The (100) facet of tetragonal Th2NBiO in I-4m2 (film 4.1 angstroms in thickness) was studied in r2SCAN, where its CBM depth below vacuum equals 2.0 eV. Within HSE06, Zn2SnGeP4 in I-4 is found to have an E_form of -0.3 eV/atom. monoclinic ordered Hg0.5Zn0.5Se in Cm was studied in r²SCAN+rVV10, where its conduction-band effective mass equals 0.04 m0. Within r2SCAN, α-vanadium(V) oxide (remark: doubtful) is found to have a c-axis lattice parameter of 4.371 Å. Experimentally, it has a = 11.493, b = 3.562, c = 4.369 Å (powder X-ray diffraction, on the paper's own axes).